First-principles data

wurtzite CdSe in P63mc, (10-10) surface, t_film = 7.5 Å / HSE06@PBE / calculated minimum direct energy gap: 2.104 eV [experiment: bulk CdSe (P63mc): band gap 1.7 eV (300 K)]
SbSe3Sr in R-3 / HSE06@PBE / calculated minimum direct energy gap: 2.281 eV
TiGeO4 in Cmmm, (010) surface, 12.9 Å film / GGA-PBEsol / calculated minimum direct energy gap: 1.371 eV
InBP2 in R3m, (11-20) surface, 7.3 Å film / GGA-PBEsol / calculated minimum direct energy gap: 0.748 eV
Al5P4As in I-4 / HSE06@PBE / calculated minimum direct energy gap: 2.657 eV
theta-Al2O3, (100) surface, t_film = 5.8 Å / HSEsol / calculated minimum direct energy gap: 5.912 eV [experiment: bulk Al2O3 (hR10, R-3c): band gap 8.7 eV (ceramic, >99% purity)]
HgS4Zn3 in Cm, (010) surface, t_film = 3.9 Å / HSE06@PBE / calculated minimum direct energy gap: 3.553 eV
zinc-blende GeSi / r²SCAN / calculated minimum direct energy gap: 2.134 eV
Cu2O in Pn-3m, (111) surface, t_film = 9.9 Å / HSE06 / calculated minimum direct energy gap: 1.856 eV [experiment: bulk Cu2O (cuprite, Pn-3m): band gap 2.0 eV]
In3GaSe4 in Cm / PBE+D4 / calculated minimum direct energy gap: 0.320 eV
Mo4Se5S3 in Cm, sheet, 2 layers / rev-vdW-DF2 / calculated minimum direct energy gap: 1.452 eV
AlGa3N4 in Cm, (010) surface, t_film = 6.4 Å / r²SCAN / calculated minimum direct energy gap: 2.426 eV [experiment: AlGa3N4 (alloy, P63mc): band gap 3.95 eV (film, 106 nm, 300 K, spectroscopic ellipsometry)]
In2STe in Pmn21, (110) surface, t_film = 7.8 Å / PBE0@PBE / calculated minimum direct energy gap: 1.919 eV
O5TiW in Pmn21 / GGA-PBE / calculated minimum direct energy gap: 1.873 eV
SiSn in Pmma, (100) surface, 10.5 Å thick hydrogen-passivated film / HSE06 / calculated minimum direct energy gap: 1.571 eV
Al2GeSiO7 in Cm, (010) surface, 3.9 Å film / GGA-PBEsol / calculated minimum direct energy gap: 1.181 eV
zinc-blende SZn, (110) surface, t_film = 9.5 Å / r²SCAN / calculated minimum direct energy gap: 2.937 eV [experiment: bulk SZn (β, F-43m): band gap 3.54 eV (300 K)]
BrIPb in R3m / r2SCAN+rVV10 / calculated minimum direct energy gap: 2.778 eV
Cd2SSe in P3m1 / HSE06@PBE / calculated minimum direct energy gap: 1.498 eV
ilmenite-type GeMgO3, (10-11) surface, t_film = 8.2 Å / PBE0@PBE / calculated minimum direct energy gap: 4.787 eV [experiment: bulk GeMgO3 (Pbca): optical gap 5.68 eV (polycrystal, 295 K, diffuse reflectance)]
NaS2 in I-42d, (110) surface, 3.4 Å film / HSE06@PBE / calculated minimum direct energy gap: 3.441 eV
brookite O2Ti, (010) surface, t_film = 4.6 Å / WC / calculated minimum direct energy gap: 3.324 eV [experiment: bulk O2Ti (brookite, Pbca): band gap 3.0 eV]
zinc-blende AsGa in F-43m, (110) surface, t_film = 8.2 Å / revPBE+D3 / calculated minimum direct energy gap: 1.356 eV [experiment: bulk AsGa (zincblende, F-43m): band gap 1.42 eV (300 K, spectroscopic ellipsometry)]
In2SeTe in R3m, freestanding sheet, 2L / r2SCAN+D3(BJ) / calculated minimum direct energy gap: 1.245 eV